Simulation summary

BiVO4 (#88), on the lattice of InVO4; GGA-PBEsol; calculated band gap Eg 1.47 eV
LaSb2B2N (#139); r²SCAN; V/N 18.6 Å3/atom
Cd4HgSeTe4 (#44); r²SCAN; conduction-band effective mass 0.06 m_e
Ga3AlBAs5 (#44); GGA-PBEsol; longitudinal acoustic velocity (polycrystalline average) 5.360 km/s; polycrystalline transverse sound velocity 3.106 km/s; elastic Debye temperature θD 373.3 K
InGaO3 (#36), -1.5% uniaxial strain along [100]; RS-DDH; calculated minimum vertical band gap 4.234 eV [measured: unstrained InGaO3 (β-Ga2O3 type, C2/m): band gap = 3.3 eV (approximate)]
LiTi2C (R3m); GGA-PBEsol; wavenumber of the lowest-lying optical phonon at the Brillouin zone centre (negative if imaginary) 126.6 cm-1
TiTaC (#109); GGA-PBEsol; wavenumber of the lowest-lying optical phonon at the Brillouin zone centre (negative if imaginary) 136.4 cm-1; phonon-induced electrical resistivity parallel to the basal plane at 300 K 27.67 micro-ohm cm; phonon-limited resistivity along the c axis at 300 K 29.27 micro-ohm cm; λep 0.360; mean free path le of conduction electrons at 300 K 4.876 nm
ScIn2AuO6 (P-1); SCAN+rVV10; V/N 12.0 Å3/atom
rutile SnO2 (P42/mnm), +2.4% uniaxial strain along [001]; HSE; calculated band gap Eg 2.62 eV [measured: unstrained SnO2 (P42/mnm): band gap = 3.6 eV (300 K, optical)]
CuAlGaS3Br (#8); DD-PBE0; calculated band gap Eg 2.66 eV
Cu3In3SeS5 (P31m); r²SCAN; wavenumber of the lowest-lying optical phonon at the Brillouin zone centre (negative if imaginary) 41.36 cm-1
Ta6CN5 (#187); HSE; DOS within ~0.4 eV of EF 0.183 states/eV per atom
Ba4PI4Br (#12), -0.8% biaxial strain in the (100) plane; r²SCAN; total energy per atom referenced to zero strain 0.798 meV atom⁻¹; avg. in-plane stress (+ = tension) -0.349 GPa
Ba2MgIn3 (#8), at 2 GPa; HSE; V/N 31.3 Å3/atom
Al2B3N5 (#119), at 4 GPa; r²SCAN; dilatation ΔV/V -1.313 %
AgCd2GaS4 (#121); GGA-PBEsol (remark: doubtful); static relative permittivity 10.1
SnGe4Pb (#44), at 3 GPa; optB88-vdW (remark: without LO-TO splitting); highest optical phonon frequency at Γ 249 cm-1
Ti2NbMo5 (#12); GGA-PBEsol; bulk modulus B 222 GPa
B5N2P2As (R3m); PET-OMat-S (machine-learned potential) (remark: without LO-TO splitting); highest optical phonon frequency at Γ 969 cm-1
CaSn2N2 (R-3m); PBEsol on HSE06 bands + SOC; isotropically averaged electron mobility μe at 300 K 34.49 cm²/Vs; μn (⊥ c, T = 300 K) 45.86 cm²/Vs; c-axis electron mobility μn (300 K) 11.75 cm²/Vs; hole mobility at 300 K averaged over x, y and z 37.49 cm²/Vs; μh,ab (300 K) 12.12 cm²/Vs; μh along c at 300 K 88.23 cm²/Vs
tetragonal PtS, -0.8% biaxial strain in the (110) plane; M08-HX; calculated band gap Eg 4.20 eV [measured: unstrained PtS (P42/mmc): band gap = 1.4 eV (powder, diffuse reflectance)]
BaCa2FeO5 (Immm); PET-OMat-S (machine-learned potential); V/N 14.0 Å3/atom
YAl3O6 (#146); HSE; V/N 9.6 Å3/atom
Sc2HfO (#65); GGA-PBEsol; V/N 16.8 Å3/atom
Pt4SSe7 (#156); r²SCAN; DOS within ~0.4 eV of EF 0.185 states/eV per atom
CuGa2AsS2 (#119), +1% uniaxial strain along [100]; GGA-PBEsol; total energy per atom referenced to zero strain 0.619 meV atom⁻¹; uniaxial stress σ (positive in tension) 1.008 GPa
Y2In (P63/mmc), +2.4% uniaxial strain along [1-100]; r²SCAN (remark: without LO-TO splitting); highest optical phonon frequency at Γ 166 cm-1
Y2GeO5 (#36), -1% biaxial strain in the (001) plane; GGA-PBEsol; total energy per atom referenced to zero strain 2.008 meV atom⁻¹; avg. in-plane stress (+ = tension) -2.475 GPa
Sr2ZnBi2 (#36); HSE; calculated minimum vertical band gap 0.387 eV
WIn2BiO8 (#65); GGA-PBEsol; E_f -1.65 eV per atom
InGaAsSb (P3m1); PET-MAD-S 1.6 (machine-learned potential); V/N 28.8 Å3/atom
VWSe2Te2 (P3m1); r²SCAN+rVV10; E_f -0.47 eV per atom